DFT results

compound, symmetry, system, method, remark, result, experiment
SrLaGaO4, I4mm, "+2% uniaxial strain along [110], other dimensions held", GGA-PBEsol, without LO-TO splitting, highest phonon wavenumber at q = 0 (without LO–TO splitting) 622 cm^-1, "unstrained SrLaGaO4 (alloy, I4/mmm): highest zone-centre phonon = 663.2 cm⁻¹ (300 K, infrared reflectance fit)"
PbSnSSe, Amm2, -, HSE06, -, calculated smallest valence-to-conduction band gap at the same k-point 1.134 eV, -
InSc3O6, Cm, +1.2% biaxial strain in the (010) plane, PET-MAD-S 1.6 (machine-learned potential), -, energy relative to the unstrained structure 3.441 meV/atom; average in-plane stress (σxx + σyy)/2 (tensile > 0) 3.648 GPa, -
bcc Fe, -, -1.2% uniaxial strain along [001], GGA-PBEsol, -, density of states within about 0.2 eV of the Fermi energy 0.951 states/eV per atom; mean carrier speed at the Fermi energy 4.176 10⁵ m/s; spin polarisation in the vicinity of the Fermi level 44.20 %; largest single-site spin moment (m_max) 2.081 μ_B; energy relative to the unstrained structure 1.293 meV/atom; longitudinal stress in uniaxial tension (+) or compression (−) -2.911 GPa, "unstrained Fe (α, Im-3m): ordered moment = 2.175 μB (for Fe, 300 K, spin moment)"
rock-salt AgBr, Fm-3m, -, PBE+D3, -, Voigt-Reuss-Hill Poisson ratio ν_VRH 0.400; polycrystalline longitudinal sound velocity 2.945 km s⁻¹; polycrystalline shear wave velocity 1.205 km s⁻¹; θD from the mean sound velocity 140.7 K, "Poisson's ratio = 0.399, longitudinal speed of sound = 3.06 km/s (low temperature, LA phonon velocity near zone centre), Debye temperature = 150 K"
In2GaAlO6, Cm, +1.2% uniaxial strain along [100], LDA, -, calculated smallest valence-to-conduction band gap at the same k-point 1.227 eV, -
Pb3Si3C4Ge2, P3m1, -1% uniaxial strain along [1-100], rev-vdW-DF2, -, volume per atom 17.7 A^3/atom, -
B2 TiPt, Pm-3m, -, GGA-PBEsol, -, density of states within about 0.2 eV of the Fermi energy 1.400 states/eV per atom; mean carrier speed at the Fermi energy 3.947 10⁵ m/s, -
ZrV4N5, I4/mmm, -, GFN1-xTB (tight binding), -, volume per atom 8.7 A^3/atom, -
cubic K2SnBr6, -, -, GGA-PBE, -, D_calc 3.518 g/cm3; mean nearest-neighbour (NN) spacing 2.910 angstrom; a 10.85 angstrom; shortest interatomic distance involving Sn 2.645 angstrom, "a = 10.5 Å (J1_1 (K2PtCl6 type), diffraction); K2SnBr6 (phase not stated): density = 3.783 g/cm³"
pyrite IrO2, -, -, r²SCAN, -, bulk modulus B 327 GPa, -
MoVP2I2, P-6m2, at 1.5 GPa, rev-vdW-DF2, doubtful, magnetic moment per atom 0.34 Bohr magnetons per atom, -
6H-SiC, P63mc, -, GFN1-xTB (tight binding), -, CBM effective mass 0.61 m0, electron mass = 0.69 m_e (6H)
Li2TiWO6, P4/m, -, r²SCAN, -, CBM effective mass 0.51 m0, -
Ba2FeNbO6, I4/mmm, -, PBE+U, -, largest single-site spin moment (m_max) 4.288 μ_B, -
LiBaBi, P-6m2, -, GGA-PBEsol, -, lowest optical phonon frequency at Γ (imaginary shown as negative) 61.77 cm^-1, -
WMoTe4, -, "sheet, +1% uniaxial strain along a shortest lattice vector", GGA-PBEsol, -, density of states at the Fermi energy 0.172 states/eV per atom; energy relative to the unstrained structure 0.753 meV/atom; uniaxial stress as force per unit width (positive for tension) 0.735 N/m, -
SnGeSi2O8, P3, at 6 GPa, GGA-PBE, -, volume per atom 16.5 A^3/atom, -
GeSi2O6, C222, -, HSE06@PBE, -, calculated band gap 6.36 eV, -
Al2PAs, R-3m, +1% biaxial strain in the (0001) plane, MACE-MPA-0 (machine-learned potential), -, volume per atom 17.4 A^3/atom, -
Mg2PbSi, P63/mmc, -, revPBE, -, density of states within about 0.2 eV of the Fermi energy 0.546 states/eV per atom, -
ordered In0.5Ga0.5Sb, P3m1, -2% biaxial strain in the (0001) plane, PET-OMat-S (machine-learned potential), without LO-TO splitting, highest phonon wavenumber at q = 0 (without LO–TO splitting) 196 cm^-1, -
Li16Nb2N8O, R-3, -, GGA-PBEsol, -, calculated smallest valence-to-conduction band gap at the same k-point 3.495 eV, -
Li2AlGa2As, P3m1, -1.5% biaxial strain in the (10-10) plane, RPBE, -, density of states within about 0.2 eV of the Fermi energy 0.187 states/eV per atom, -
MgCdGaAl3O8, R3m, -, MACE-MPA-0 (machine-learned potential), -, bulk modulus B 168 GPa, -
Y3Ni13B2, P6/mmm, -, LDA (VWN), -, density of states within about 0.4 eV of the Fermi energy 0.777 states/eV per atom; largest single-site spin moment (m_max) 0.000 μ_B, -
Ag, R-3m, -, LDA (VWN), -, density of states within about 0.2 eV of the Fermi energy 0.284 states/eV per atom; mean carrier speed at the Fermi energy 12.98 10⁵ m/s, -
MgZnCu, Imma, +1.2% uniaxial strain along [100], SevenNet-l3i5 (machine-learned potential), -, volume per atom 15.5 A^3/atom, -
Cs2AuCuO2, C2/m, -, SevenNet-0 (machine-learned potential), -, E_f -0.94 eV per atom, -
MnFeC2O6, R-3, -, MACE-MPA-0 (machine-learned potential), -, volume per atom 10.6 A^3/atom, -
S, P3121, +1.6% biaxial strain in the (11-20) plane, PBE+D3(BJ), -, volume per atom 24.2 A^3/atom, "unstrained S (Fddd): volume = 25.76 Å³/atom (298 K, diffraction)"
TiNbAlC, P-6m2, -, r²SCAN, -, a 3.069 angstrom; lattice parameter c 13.87 angstrom; D_calc 5.276 g/cm3; mean nearest-neighbour (NN) spacing 2.317 angstrom; minimum first-shell distance around Nb 2.194 angstrom; longest Nb bond length in the first coordination shell 2.194 angstrom, -